Relaxed structures from a DFT study of La on W's site in WS2 (P63/mmc)

They can include metastable forms and reference structures, such as a clean host or a free molecule. Learned potentials proposed many of the starting structures, and made any amorphous part.

A periodic cell (LaS76W37, charge -2, atomic moments summing to 0.8 μB), relaxed in r2SCAN+rVV10 with forces of up to 0.11 eV/Å left:
114
Lattice="-11.0967 -8.2372 0 -12.6819 5.4914 0 -6.341 0 -12.4942" pbc="T T T"
S -17.429 -4.25 -11.011
S -28.249 -1.979 -11.013
S -8.192 0.762 -11.015
S -23.724 -4.582 -10.937
S -20.566 -4.579 -10.904
S -14.281 -4.587 -10.905
S -25.251 -1.86 -10.941
S -12.704 -1.852 -10.937
S -9.586 -1.892 -10.943
S -22.145 -1.826 -10.935
S -19.031 -1.71 -10.941
S -15.828 -1.723 -10.943
S -23.791 0.893 -10.935
S -14.255 0.923 -10.947
S -11.18 0.885 -10.94
S -20.613 0.961 -10.935
S -17.433 0.967 -10.936
S -15.759 3.609 -10.941
S -19.013 3.698 -10.906
W -14.126 -6.455 -9.371
La -17.426 -6.404 -9.382
W -25.29 -3.683 -9.37
W -22.144 -3.66 -9.37
W -12.696 -3.679 -9.37
W -19.026 -3.505 -9.371
W -15.824 -3.516 -9.371
W -8.03 -0.996 -9.372
W -23.719 -0.932 -9.37
W -14.254 -0.876 -9.37
W -11.144 -0.946 -9.37
W -20.6 -0.849 -9.369
W -17.428 -0.839 -9.37
W -22.231 1.813 -9.37
W -15.811 1.822 -9.37
W -12.699 1.825 -9.37
W -9.629 1.783 -9.372
W -19.02 1.874 -9.371
W -17.314 4.5 -9.372
S -20.565 -4.579 -7.837
S -14.281 -4.588 -7.837
S -11.109 -4.597 -7.805
S -25.252 -1.859 -7.8
S -12.704 -1.852 -7.803
S -9.584 -1.89 -7.799
S -22.144 -1.826 -7.804
S -19.03 -1.711 -7.799
S -15.828 -1.725 -7.797
S -14.255 0.923 -7.793
S -11.178 0.885 -7.8
S -20.612 0.961 -7.805
S -17.433 0.968 -7.804
S -15.761 3.611 -7.799
S -19.013 3.699 -7.837
S -12.628 3.656 -7.803
S -15.573 -7.466 -7.734
S -17.428 -4.258 -7.736
S -8.185 0.766 -7.733
S -17.437 -6.406 -4.695
S -14.263 -6.406 -4.685
S -11.096 -6.406 -4.677
S -22.193 -3.658 -4.683
S -19.027 -3.659 -4.688
S -15.849 -3.66 -4.688
S -12.68 -3.662 -4.683
S -9.514 -3.663 -4.683
S -20.611 -0.915 -4.683
S -17.438 -0.915 -4.687
S -14.266 -0.915 -4.685
S -11.097 -0.916 -4.686
S -7.926 -0.919 -4.689
S -4.755 -0.918 -4.688
S -19.023 1.831 -4.687
S -15.852 1.831 -4.685
S -12.683 1.832 -4.685
S -9.514 1.834 -4.689
S -14.267 4.579 -4.684
W -12.683 -7.322 -3.117
W -20.609 -4.575 -3.123
W -17.438 -4.575 -3.13
W -14.268 -4.575 -3.123
W -11.097 -4.576 -3.116
W -7.926 -4.575 -3.124
W -22.193 -1.83 -3.116
W -19.023 -1.83 -3.124
W -15.852 -1.83 -3.125
W -12.682 -1.83 -3.122
W -9.511 -1.83 -3.124
W -6.34 -1.831 -3.124
W -17.438 0.915 -3.125
W -14.267 0.916 -3.123
W -11.097 0.916 -3.124
W -7.927 0.915 -3.132
W -4.755 0.916 -3.129
W -15.853 3.661 -3.123
W -12.682 3.662 -3.123
S -14.272 -6.405 -1.561
S -11.097 -6.406 -1.551
S -22.193 -3.664 -1.559
S -19.021 -3.661 -1.563
S -15.854 -3.661 -1.563
S -12.685 -3.659 -1.559
S -9.508 -3.658 -1.559
S -6.341 -3.661 -1.561
S -20.604 -0.913 -1.559
S -17.436 -0.915 -1.563
S -14.268 -0.914 -1.562
S -11.096 -0.914 -1.561
S -7.925 -0.912 -1.565
S -4.756 -0.913 -1.563
S -15.853 1.83 -1.562
S -12.681 1.831 -1.561
S -9.509 1.829 -1.565
S -6.342 1.831 -1.57
S -14.267 4.573 -1.559

A periodic cell (LaS76W37, charge -3), relaxed in r2SCAN+rVV10:
114
Lattice="-11.0967 -8.2372 0 -12.6819 5.4914 0 -6.341 0 -12.4942" pbc="T T T"
S -17.437 -4.276 -11.034
S -28.276 -1.975 -11.032
S -8.186 0.765 -11.034
S -23.741 -4.588 -10.937
S -20.582 -4.584 -10.906
S -14.288 -4.591 -10.906
S -25.276 -1.863 -10.942
S -12.71 -1.854 -10.937
S -9.585 -1.888 -10.944
S -22.159 -1.833 -10.935
S -19.038 -1.736 -10.942
S -15.841 -1.744 -10.945
S -23.799 0.889 -10.935
S -20.621 0.949 -10.936
S -14.266 0.917 -10.946
S -11.175 0.883 -10.944
S -17.442 0.955 -10.936
S -15.782 3.613 -10.944
S -19.026 3.689 -10.906
W -14.147 -6.451 -9.37
La -17.442 -6.408 -9.371
W -25.311 -3.686 -9.371
W -22.162 -3.666 -9.371
W -12.702 -3.681 -9.371
W -19.041 -3.532 -9.371
W -15.831 -3.534 -9.371
W -8.029 -0.998 -9.371
W -23.737 -0.939 -9.371
W -20.606 -0.863 -9.371
W -17.438 -0.856 -9.371
W -14.268 -0.885 -9.371
W -11.146 -0.946 -9.371
W -22.236 1.811 -9.371
W -15.825 1.821 -9.371
W -12.704 1.816 -9.371
W -9.629 1.788 -9.372
W -19.03 1.862 -9.371
W -17.338 4.499 -9.371
S -20.582 -4.584 -7.836
S -14.288 -4.59 -7.836
S -11.116 -4.602 -7.807
S -25.276 -1.862 -7.799
S -12.71 -1.853 -7.805
S -9.585 -1.888 -7.798
S -22.158 -1.833 -7.807
S -19.037 -1.736 -7.8
S -15.841 -1.743 -7.797
S -20.621 0.95 -7.806
S -14.266 0.917 -7.796
S -11.174 0.883 -7.799
S -17.442 0.955 -7.807
S -15.782 3.613 -7.798
S -12.644 3.649 -7.805
S -19.025 3.689 -7.837
S -15.594 -7.466 -7.71
S -17.436 -4.276 -7.709
S -8.186 0.765 -7.708
S -17.437 -6.406 -4.696
S -14.263 -6.405 -4.687
S -11.096 -6.406 -4.679
S -22.193 -3.658 -4.684
S -19.027 -3.66 -4.687
S -15.849 -3.66 -4.689
S -12.68 -3.662 -4.685
S -9.513 -3.663 -4.684
S -20.61 -0.916 -4.683
S -17.439 -0.915 -4.687
S -14.265 -0.915 -4.685
S -11.096 -0.916 -4.687
S -7.925 -0.919 -4.688
S -4.755 -0.917 -4.688
S -19.023 1.831 -4.687
S -15.852 1.831 -4.685
S -12.682 1.832 -4.686
S -9.513 1.834 -4.689
S -14.267 4.579 -4.685
W -12.682 -7.321 -3.118
W -20.609 -4.575 -3.121
W -17.437 -4.575 -3.131
W -14.267 -4.575 -3.124
W -11.097 -4.576 -3.117
W -7.925 -4.576 -3.124
W -22.193 -1.83 -3.116
W -19.023 -1.83 -3.123
W -15.852 -1.831 -3.125
W -12.681 -1.83 -3.123
W -9.51 -1.831 -3.124
W -6.339 -1.831 -3.123
W -17.438 0.916 -3.124
W -14.266 0.916 -3.124
W -11.096 0.915 -3.126
W -7.925 0.915 -3.131
W -4.755 0.916 -3.129
W -15.852 3.662 -3.124
W -12.682 3.661 -3.124
S -14.27 -6.405 -1.561
S -11.097 -6.406 -1.551
S -22.194 -3.664 -1.558
S -19.02 -3.661 -1.562
S -15.854 -3.661 -1.562
S -12.685 -3.66 -1.559
S -9.508 -3.659 -1.559
S -6.34 -3.661 -1.56
S -20.605 -0.913 -1.559
S -17.436 -0.915 -1.562
S -14.267 -0.915 -1.563
S -11.095 -0.914 -1.561
S -7.924 -0.913 -1.564
S -4.754 -0.913 -1.562
S -15.852 1.831 -1.562
S -12.68 1.831 -1.561
S -9.509 1.828 -1.565
S -6.341 1.831 -1.569
S -14.266 4.574 -1.559

A periodic cell (LaS36W17, charge +1), relaxed in HSE06:
54
Lattice="9.5115 0 0 4.7557 8.2372 0 0 0 12.4942" pbc="T T T"
S 1.975 0.674 1.444
S 9.499 4.119 1.442
S 7.577 0.714 1.451
S 4.767 0.881 1.561
S 6.348 3.655 1.646
S 4.752 6.409 1.646
S 7.972 6.437 1.589
S 11.071 6.441 1.564
S 3.079 3.611 1.666
La 9.549 1.853 2.753
W 7.909 4.701 3.141
W 6.436 7.242 3.144
W 3.308 1.737 3.193
W 6.23 1.77 3.168
W 4.715 4.547 3.175
W 11.084 4.744 3.188
W 9.521 7.329 3.186
W 12.579 7.255 3.167
S 1.727 0.833 4.689
S 7.822 0.855 4.673
S 3.107 3.628 4.701
S 6.364 3.658 4.675
S 9.512 3.829 4.689
S 4.762 6.423 4.677
S 4.784 0.884 4.808
S 7.949 6.42 4.765
S 11.082 6.448 4.803
S 3.167 1.826 7.814
S 6.343 1.827 7.814
S 9.511 1.83 7.82
S 4.754 4.575 7.811
S 7.928 4.573 7.814
S 11.093 4.574 7.813
S 6.341 7.327 7.816
S 9.513 7.324 7.814
S 12.68 7.326 7.814
W 1.59 0.921 9.367
W 4.761 0.921 9.359
W 7.931 0.92 9.364
W 3.175 3.665 9.357
W 6.345 3.665 9.357
W 9.517 3.667 9.363
W 4.76 6.411 9.355
W 7.931 6.412 9.357
W 11.101 6.412 9.357
S 3.174 1.834 10.906
S 6.336 1.833 10.906
S 9.51 1.833 10.915
S 4.755 4.575 10.904
S 7.921 4.58 10.903
S 11.099 4.58 10.904
S 6.338 7.316 10.905
S 9.511 7.322 10.905
S 12.682 7.318 10.905

A periodic cell (LaS36W17, net moment 1 μB), relaxed in HSE06 with forces of up to 0.11 eV/Å left:
54
Lattice="9.5115 0 0 4.7557 8.2372 0 0 0 12.4942" pbc="T T T"
S 1.834 0.767 1.479
S 7.684 0.773 1.48
S 4.758 0.893 1.532
S 9.506 3.954 1.483
S 7.961 6.429 1.528
S 11.073 6.424 1.528
S 3.151 3.655 1.597
S 6.363 3.656 1.597
S 4.76 6.43 1.598
W 3.264 1.776 3.12
W 6.249 1.782 3.12
La 9.508 1.829 3.114
W 4.755 4.574 3.12
W 7.915 4.703 3.121
W 11.092 4.689 3.12
W 6.44 7.252 3.119
W 9.51 7.322 3.121
W 12.587 7.256 3.12
S 3.151 3.654 4.644
S 6.362 3.656 4.644
S 4.761 6.431 4.643
S 4.759 0.892 4.71
S 7.96 6.429 4.713
S 11.073 6.422 4.713
S 1.831 0.769 4.758
S 7.688 0.775 4.757
S 9.506 3.949 4.756
S 3.171 1.831 7.821
S 6.34 1.831 7.821
S 9.512 1.83 7.819
S 4.756 4.576 7.819
S 7.924 4.576 7.821
S 11.098 4.576 7.82
S 6.341 7.321 7.822
S 9.512 7.323 7.821
S 12.682 7.321 7.82
W 1.59 0.92 9.368
W 4.761 0.921 9.368
W 7.932 0.92 9.367
W 3.176 3.666 9.367
W 6.345 3.666 9.368
W 9.517 3.665 9.367
W 4.76 6.41 9.367
W 7.931 6.411 9.367
W 11.102 6.411 9.367
S 3.171 1.832 10.915
S 6.34 1.831 10.915
S 9.511 1.831 10.916
S 4.755 4.576 10.916
S 7.926 4.576 10.912
S 11.097 4.577 10.913
S 6.34 7.321 10.914
S 9.512 7.322 10.914
S 12.682 7.321 10.914

A periodic cell (LaS36W17, charge -1, net moment 2 μB), relaxed in HSE06:
54
Lattice="9.5115 0 0 4.7557 8.2372 0 0 0 12.4942" pbc="T T T"
S 1.83 0.776 1.468
S 7.695 0.783 1.473
S 4.764 0.891 1.525
S 9.512 3.949 1.47
S 7.953 6.426 1.541
S 11.077 6.432 1.528
S 3.144 3.648 1.603
S 6.357 3.659 1.598
S 4.758 6.419 1.596
W 3.27 1.766 3.12
W 6.247 1.786 3.121
La 9.519 1.835 3.116
W 4.748 4.57 3.12
W 7.914 4.684 3.121
W 11.09 4.696 3.121
W 6.421 7.257 3.119
W 9.515 7.326 3.121
W 12.602 7.261 3.12
S 3.144 3.648 4.638
S 6.356 3.658 4.643
S 4.759 6.419 4.645
S 4.764 0.889 4.717
S 7.952 6.426 4.701
S 11.079 6.431 4.714
S 1.827 0.777 4.768
S 7.698 0.785 4.765
S 9.512 3.945 4.77
S 3.171 1.831 7.82
S 6.341 1.831 7.82
S 9.512 1.831 7.817
S 4.755 4.576 7.816
S 7.924 4.576 7.82
S 11.098 4.576 7.819
S 6.34 7.321 7.821
S 9.511 7.323 7.82
S 12.683 7.322 7.819
W 1.589 0.92 9.368
W 4.76 0.92 9.368
W 7.931 0.92 9.367
W 3.176 3.666 9.367
W 6.343 3.665 9.367
W 9.516 3.665 9.367
W 4.759 6.409 9.367
W 7.93 6.411 9.367
W 11.102 6.411 9.367
S 3.171 1.831 10.915
S 6.341 1.831 10.916
S 9.511 1.831 10.918
S 4.756 4.576 10.918
S 7.925 4.576 10.914
S 11.098 4.577 10.914
S 6.34 7.32 10.915
S 9.512 7.321 10.915
S 12.683 7.321 10.915

A periodic cell (LaS36W17, charge -2, net moment 1 μB), relaxed in HSE06 with forces of up to 0.11 eV/Å left:
54
Lattice="9.5115 0 0 4.7557 8.2372 0 0 0 12.4942" pbc="T T T"
S 1.814 0.789 1.468
S 7.678 0.777 1.459
S 9.511 3.915 1.473
S 7.955 6.42 1.541
S 4.745 0.905 1.551
S 3.186 3.674 1.59
S 6.358 3.663 1.591
S 4.763 6.434 1.594
S 11.075 6.404 1.552
W 3.23 1.815 3.12
W 6.252 1.802 3.12
La 9.496 1.814 3.116
W 4.773 4.591 3.12
W 11.108 4.634 3.12
W 7.921 4.671 3.12
W 6.429 7.268 3.12
W 9.505 7.319 3.121
W 12.603 7.262 3.12
S 6.358 3.663 4.649
S 4.764 6.434 4.647
S 4.746 0.904 4.691
S 3.186 3.673 4.651
S 7.955 6.42 4.7
S 11.076 6.403 4.689
S 1.811 0.79 4.769
S 7.681 0.777 4.779
S 9.512 3.911 4.766
S 3.172 1.832 7.819
S 6.341 1.832 7.818
S 9.512 1.831 7.816
S 4.756 4.577 7.816
S 7.925 4.577 7.819
S 11.098 4.577 7.817
S 6.34 7.322 7.819
S 9.512 7.324 7.819
S 12.683 7.323 7.818
W 1.59 0.92 9.368
W 4.76 0.921 9.368
W 7.931 0.92 9.367
W 3.176 3.666 9.367
W 6.344 3.666 9.367
W 9.516 3.665 9.367
W 4.76 6.41 9.367
W 7.93 6.411 9.367
W 11.102 6.41 9.367
S 3.171 1.832 10.917
S 6.342 1.831 10.917
S 9.512 1.831 10.919
S 4.757 4.577 10.919
S 7.926 4.576 10.915
S 11.098 4.577 10.916
S 6.341 7.321 10.916
S 9.513 7.322 10.916
S 12.683 7.321 10.916

A periodic cell (LaS36W17, charge -3), relaxed in HSE06 with forces of up to 0.12 eV/Å left:
54
Lattice="9.5115 0 0 4.7557 8.2372 0 0 0 12.4942" pbc="T T T"
S 7.702 0.791 1.446
S 1.807 0.8 1.453
S 4.758 0.901 1.539
S 9.518 3.909 1.453
S 11.083 6.42 1.543
S 3.172 3.665 1.595
S 6.349 3.665 1.588
S 4.762 6.419 1.592
S 7.941 6.418 1.559
W 3.237 1.792 3.121
W 6.262 1.803 3.119
La 9.496 1.818 3.118
W 4.762 4.583 3.12
W 7.926 4.642 3.118
W 11.093 4.651 3.119
W 6.398 7.286 3.122
W 9.512 7.324 3.12
W 12.618 7.27 3.122
S 3.172 3.665 4.644
S 6.351 3.665 4.648
S 4.759 0.9 4.701
S 4.761 6.417 4.652
S 7.942 6.416 4.681
S 11.083 6.418 4.697
S 1.804 0.8 4.787
S 7.705 0.79 4.792
S 9.519 3.907 4.783
S 3.172 1.831 7.815
S 6.342 1.831 7.815
S 9.512 1.832 7.814
S 4.756 4.578 7.811
S 7.924 4.576 7.816
S 11.098 4.578 7.814
S 6.34 7.323 7.816
S 9.511 7.323 7.815
S 12.683 7.325 7.813
W 1.591 0.92 9.368
W 4.761 0.92 9.368
W 7.931 0.92 9.368
W 3.177 3.666 9.368
W 6.342 3.664 9.367
W 9.517 3.666 9.368
W 4.758 6.409 9.368
W 7.929 6.41 9.368
W 11.102 6.411 9.367
S 3.172 1.831 10.922
S 6.344 1.829 10.923
S 9.513 1.831 10.921
S 4.757 4.576 10.925
S 7.925 4.575 10.919
S 11.098 4.577 10.92
S 6.34 7.321 10.92
S 9.512 7.321 10.92
S 12.683 7.323 10.92

A periodic cell (LaS36W17, charge -1), relaxed in HSE06:
54
Lattice="9.5115 0 0 4.7557 8.2372 0 0 0 12.4942" pbc="T T T"
S 1.821 0.784 1.49
S 7.659 0.765 1.471
S 9.511 3.921 1.501
S 7.962 6.425 1.532
S 4.739 0.904 1.556
S 3.192 3.678 1.589
S 6.367 3.661 1.595
S 4.765 6.442 1.596
S 11.07 6.401 1.551
W 3.229 1.82 3.12
W 6.243 1.798 3.121
La 9.484 1.798 3.113
W 4.777 4.593 3.12
W 11.11 4.636 3.121
W 7.928 4.69 3.121
W 6.445 7.263 3.119
W 9.504 7.318 3.121
W 12.594 7.253 3.12
S 6.366 3.66 4.647
S 4.766 6.443 4.644
S 1.816 0.785 4.744
S 4.739 0.903 4.686
S 3.192 3.677 4.652
S 9.512 3.914 4.738
S 7.961 6.425 4.709
S 11.072 6.4 4.69
S 7.664 0.767 4.765
S 3.172 1.832 7.819
S 6.34 1.832 7.819
S 9.512 1.831 7.818
S 4.756 4.577 7.818
S 7.926 4.577 7.82
S 11.098 4.576 7.819
S 6.342 7.323 7.821
S 9.513 7.324 7.82
S 12.682 7.322 7.819
W 1.59 0.921 9.368
W 4.76 0.921 9.368
W 7.931 0.92 9.368
W 3.176 3.666 9.368
W 6.345 3.666 9.368
W 9.517 3.666 9.367
W 4.761 6.411 9.367
W 7.931 6.412 9.368
W 11.102 6.411 9.367
S 3.171 1.832 10.917
S 6.341 1.832 10.916
S 9.511 1.831 10.918
S 4.756 4.577 10.918
S 7.927 4.577 10.915
S 11.098 4.577 10.916
S 6.341 7.322 10.916
S 9.514 7.323 10.916
S 12.682 7.321 10.916

A periodic cell (LaS36W17, net moment 3 μB), relaxed in HSE06:
54
Lattice="9.5115 0 0 4.7557 8.2372 0 0 0 12.4942" pbc="T T T"
S 1.827 0.783 1.467
S 7.689 0.78 1.465
S 4.761 0.894 1.532
S 9.516 3.938 1.469
S 7.955 6.423 1.548
S 11.075 6.425 1.534
S 3.157 3.655 1.595
S 6.36 3.655 1.597
S 4.758 6.429 1.595
W 3.257 1.777 3.121
W 6.244 1.779 3.123
La 9.5 1.821 3.115
W 4.753 4.575 3.121
W 7.925 4.674 3.122
W 11.093 4.676 3.12
W 6.426 7.271 3.118
W 9.514 7.326 3.121
W 12.588 7.264 3.118
S 3.157 3.656 4.646
S 6.36 3.655 4.647
S 4.758 6.43 4.644
S 4.76 0.892 4.711
S 7.953 6.426 4.694
S 11.078 6.426 4.707
S 1.823 0.785 4.77
S 7.692 0.783 4.772
S 9.516 3.933 4.77
S 3.172 1.831 7.822
S 6.34 1.831 7.821
S 9.512 1.83 7.818
S 4.756 4.576 7.817
S 7.925 4.576 7.82
S 11.098 4.576 7.819
S 6.341 7.321 7.822
S 9.511 7.323 7.82
S 12.683 7.322 7.82
W 1.59 0.92 9.368
W 4.761 0.92 9.369
W 7.932 0.92 9.367
W 3.176 3.666 9.367
W 6.344 3.666 9.367
W 9.516 3.666 9.367
W 4.76 6.41 9.367
W 7.93 6.411 9.367
W 11.102 6.411 9.366
S 3.171 1.832 10.915
S 6.342 1.832 10.915
S 9.511 1.832 10.917
S 4.756 4.577 10.917
S 7.925 4.577 10.913
S 11.098 4.578 10.913
S 6.34 7.321 10.914
S 9.512 7.321 10.914
S 12.682 7.322 10.913

A periodic cell (LaS36W17, charge +1), relaxed in DD-RSH-CAM with forces of up to 0.12 eV/Å left:
54
Lattice="9.5115 0 0 4.7557 8.2372 0 0 0 12.4942" pbc="T T T"
S 1.98 0.673 1.438
S 7.574 0.713 1.444
S 9.5 4.123 1.436
S 4.767 0.882 1.559
S 6.347 3.655 1.643
S 4.752 6.408 1.643
S 7.971 6.436 1.59
S 11.072 6.441 1.562
S 3.08 3.611 1.659
La 9.55 1.854 2.755
W 7.911 4.696 3.14
W 6.433 7.247 3.143
W 3.306 1.74 3.194
W 6.233 1.771 3.168
W 4.713 4.546 3.175
W 11.085 4.741 3.188
W 9.521 7.329 3.186
W 12.581 7.257 3.168
S 1.729 0.834 4.696
S 7.822 0.855 4.681
S 3.108 3.629 4.707
S 6.363 3.66 4.679
S 9.513 3.831 4.695
S 4.763 6.422 4.68
S 4.785 0.886 4.809
S 7.947 6.42 4.764
S 11.084 6.448 4.804
S 3.167 1.825 7.813
S 6.343 1.826 7.812
S 9.511 1.829 7.817
S 4.753 4.574 7.808
S 7.927 4.572 7.812
S 11.093 4.574 7.812
S 6.34 7.327 7.814
S 9.513 7.323 7.812
S 12.68 7.325 7.811
W 1.589 0.921 9.367
W 4.761 0.921 9.36
W 7.931 0.92 9.364
W 3.175 3.665 9.357
W 6.345 3.665 9.357
W 9.516 3.667 9.362
W 4.76 6.411 9.355
W 7.931 6.412 9.357
W 11.101 6.412 9.357
S 3.173 1.834 10.908
S 6.336 1.833 10.908
S 9.509 1.833 10.917
S 4.754 4.575 10.906
S 7.92 4.579 10.905
S 11.099 4.58 10.906
S 6.338 7.316 10.906
S 9.511 7.322 10.908
S 12.682 7.318 10.907

A periodic cell (LaS36W17, net moment 1 μB), relaxed in DD-RSH-CAM with forces of up to 0.11 eV/Å left:
54
Lattice="9.5115 0 0 4.7557 8.2372 0 0 0 12.4942" pbc="T T T"
S 1.838 0.765 1.474
S 7.681 0.772 1.476
S 4.759 0.894 1.53
S 9.505 3.958 1.479
S 7.961 6.43 1.526
S 11.074 6.424 1.527
S 3.151 3.654 1.594
S 6.363 3.657 1.594
S 4.76 6.43 1.595
W 3.263 1.775 3.12
W 6.249 1.783 3.12
La 9.51 1.829 3.114
W 4.755 4.574 3.12
W 7.915 4.703 3.121
W 11.092 4.688 3.12
W 6.44 7.252 3.12
W 9.51 7.322 3.121
W 12.589 7.257 3.121
S 3.151 3.654 4.647
S 6.363 3.656 4.647
S 4.761 6.431 4.646
S 4.759 0.893 4.712
S 7.96 6.429 4.715
S 11.074 6.423 4.714
S 1.835 0.767 4.763
S 7.686 0.773 4.762
S 9.506 3.954 4.76
S 3.171 1.83 7.819
S 6.34 1.83 7.818
S 9.512 1.829 7.816
S 4.755 4.576 7.816
S 7.924 4.575 7.819
S 11.097 4.576 7.818
S 6.34 7.321 7.82
S 9.512 7.323 7.819
S 12.681 7.321 7.818
W 1.59 0.92 9.369
W 4.761 0.921 9.368
W 7.931 0.92 9.367
W 3.176 3.666 9.367
W 6.344 3.666 9.368
W 9.517 3.665 9.366
W 4.76 6.41 9.367
W 7.931 6.411 9.367
W 11.102 6.411 9.367
S 3.171 1.831 10.917
S 6.34 1.831 10.917
S 9.511 1.831 10.919
S 4.755 4.575 10.919
S 7.925 4.576 10.915
S 11.097 4.577 10.916
S 6.339 7.32 10.916
S 9.512 7.322 10.916
S 12.682 7.321 10.916

A periodic cell (LaS36W17, charge -1, net moment 2 μB), relaxed in DD-RSH-CAM:
54
Lattice="9.5115 0 0 4.7557 8.2372 0 0 0 12.4942" pbc="T T T"
S 1.834 0.774 1.463
S 7.692 0.782 1.467
S 4.765 0.891 1.522
S 9.512 3.953 1.466
S 7.953 6.426 1.54
S 11.078 6.432 1.526
S 3.144 3.649 1.599
S 6.357 3.659 1.595
S 4.759 6.42 1.594
W 3.269 1.766 3.12
W 6.247 1.786 3.121
La 9.518 1.835 3.116
W 4.747 4.57 3.12
W 7.916 4.683 3.121
W 11.09 4.696 3.121
W 6.421 7.259 3.119
W 9.515 7.326 3.121
W 12.601 7.262 3.12
S 3.144 3.648 4.642
S 6.357 3.658 4.646
S 4.76 6.42 4.647
S 4.765 0.89 4.719
S 7.952 6.426 4.702
S 11.079 6.431 4.716
S 1.831 0.776 4.773
S 7.695 0.783 4.771
S 9.512 3.948 4.774
S 3.171 1.831 7.818
S 6.34 1.831 7.817
S 9.511 1.83 7.814
S 4.755 4.576 7.814
S 7.923 4.576 7.818
S 11.098 4.576 7.817
S 6.339 7.321 7.818
S 9.511 7.323 7.818
S 12.682 7.322 7.817
W 1.589 0.92 9.368
W 4.76 0.92 9.368
W 7.931 0.92 9.367
W 3.176 3.666 9.367
W 6.343 3.665 9.367
W 9.516 3.665 9.367
W 4.759 6.409 9.367
W 7.929 6.41 9.367
W 11.102 6.411 9.367
S 3.171 1.831 10.918
S 6.341 1.831 10.918
S 9.511 1.831 10.92
S 4.755 4.575 10.921
S 7.924 4.575 10.916
S 11.098 4.576 10.916
S 6.339 7.32 10.917
S 9.512 7.321 10.917
S 12.682 7.321 10.917

A periodic cell (LaS36W17, charge -2, net moment 1 μB), relaxed in DD-RSH-CAM:
54
Lattice="9.5115 0 0 4.7557 8.2372 0 0 0 12.4942" pbc="T T T"
S 1.817 0.788 1.463
S 7.675 0.776 1.453
S 4.746 0.905 1.548
S 9.512 3.919 1.469
S 7.955 6.421 1.54
S 11.076 6.405 1.549
S 3.186 3.674 1.589
S 6.36 3.663 1.589
S 4.764 6.435 1.592
W 3.23 1.813 3.12
W 6.253 1.8 3.12
La 9.495 1.812 3.116
W 4.773 4.591 3.12
W 11.106 4.635 3.12
W 7.923 4.671 3.121
W 6.429 7.27 3.12
W 9.506 7.319 3.121
W 12.603 7.263 3.12
S 4.764 6.434 4.649
S 4.746 0.904 4.693
S 3.186 3.673 4.652
S 6.36 3.662 4.651
S 7.955 6.421 4.701
S 11.077 6.404 4.692
S 1.814 0.789 4.774
S 7.678 0.776 4.785
S 9.513 3.914 4.77
S 3.172 1.832 7.816
S 6.34 1.832 7.816
S 9.511 1.831 7.813
S 4.756 4.577 7.813
S 7.924 4.577 7.816
S 11.098 4.576 7.815
S 6.34 7.322 7.817
S 9.511 7.323 7.816
S 12.682 7.322 7.815
W 1.59 0.92 9.368
W 4.76 0.921 9.368
W 7.931 0.92 9.367
W 3.176 3.666 9.367
W 6.343 3.666 9.367
W 9.516 3.665 9.367
W 4.76 6.409 9.367
W 7.93 6.411 9.367
W 11.102 6.41 9.367
S 3.171 1.831 10.92
S 6.341 1.831 10.92
S 9.511 1.831 10.921
S 4.756 4.576 10.922
S 7.925 4.576 10.918
S 11.098 4.577 10.918
S 6.34 7.32 10.918
S 9.512 7.321 10.919
S 12.682 7.321 10.918

A periodic cell (LaS36W17, charge -3), relaxed in DD-RSH-CAM:
54
Lattice="9.5115 0 0 4.7557 8.2372 0 0 0 12.4942" pbc="T T T"
S 1.811 0.799 1.447
S 7.7 0.79 1.441
S 9.519 3.914 1.447
S 4.758 0.903 1.542
S 11.085 6.419 1.546
S 3.173 3.665 1.593
S 6.349 3.666 1.587
S 4.762 6.418 1.59
S 7.94 6.417 1.561
W 3.235 1.795 3.121
W 6.264 1.804 3.119
La 9.499 1.818 3.118
W 4.761 4.582 3.12
W 7.924 4.639 3.118
W 11.095 4.648 3.119
W 6.395 7.286 3.122
W 9.512 7.324 3.12
W 12.62 7.27 3.121
S 3.173 3.665 4.647
S 6.351 3.666 4.65
S 4.759 0.902 4.699
S 4.762 6.417 4.653
S 7.941 6.415 4.679
S 11.085 6.417 4.694
S 1.809 0.799 4.793
S 7.702 0.789 4.798
S 9.52 3.913 4.79
S 3.172 1.831 7.815
S 6.341 1.831 7.815
S 9.512 1.831 7.811
S 4.756 4.577 7.81
S 7.924 4.576 7.815
S 11.098 4.577 7.814
S 6.339 7.322 7.815
S 9.51 7.323 7.814
S 12.683 7.324 7.813
W 1.59 0.92 9.367
W 4.76 0.92 9.368
W 7.931 0.92 9.367
W 3.177 3.666 9.367
W 6.342 3.665 9.367
W 9.516 3.666 9.367
W 4.759 6.409 9.368
W 7.929 6.41 9.367
W 11.102 6.411 9.367
S 3.172 1.831 10.922
S 6.343 1.83 10.922
S 9.512 1.831 10.924
S 4.756 4.576 10.925
S 7.925 4.575 10.919
S 11.098 4.577 10.92
S 6.339 7.32 10.92
S 9.511 7.321 10.921
S 12.683 7.321 10.92

A periodic cell (LaS36W17, charge -1), relaxed in DD-RSH-CAM:
54
Lattice="9.5115 0 0 4.7557 8.2372 0 0 0 12.4942" pbc="T T T"
S 1.824 0.783 1.484
S 7.656 0.763 1.464
S 9.512 3.924 1.496
S 7.962 6.424 1.532
S 11.071 6.402 1.549
S 4.74 0.905 1.554
S 3.192 3.678 1.587
S 6.367 3.661 1.591
S 4.765 6.443 1.592
W 3.229 1.819 3.12
W 6.246 1.798 3.121
La 9.483 1.796 3.113
W 4.778 4.594 3.12
W 11.108 4.637 3.121
W 7.929 4.688 3.121
W 6.444 7.264 3.119
W 9.505 7.318 3.121
W 12.595 7.254 3.12
S 4.766 6.444 4.647
S 1.82 0.784 4.75
S 4.74 0.904 4.687
S 3.192 3.677 4.654
S 6.366 3.66 4.65
S 9.512 3.918 4.742
S 7.961 6.425 4.709
S 11.072 6.401 4.692
S 7.661 0.765 4.771
S 3.172 1.832 7.817
S 6.34 1.832 7.817
S 9.511 1.83 7.815
S 4.756 4.577 7.815
S 7.925 4.577 7.817
S 11.098 4.576 7.816
S 6.341 7.322 7.819
S 9.513 7.324 7.817
S 12.682 7.321 7.817
W 1.59 0.92 9.369
W 4.76 0.921 9.368
W 7.93 0.92 9.368
W 3.176 3.666 9.368
W 6.345 3.666 9.368
W 9.516 3.666 9.367
W 4.76 6.41 9.367
W 7.931 6.412 9.368
W 11.102 6.411 9.367
S 3.171 1.832 10.919
S 6.34 1.831 10.919
S 9.511 1.831 10.921
S 4.756 4.577 10.921
S 7.926 4.577 10.917
S 11.098 4.577 10.918
S 6.341 7.321 10.918
S 9.513 7.323 10.918
S 12.682 7.321 10.918
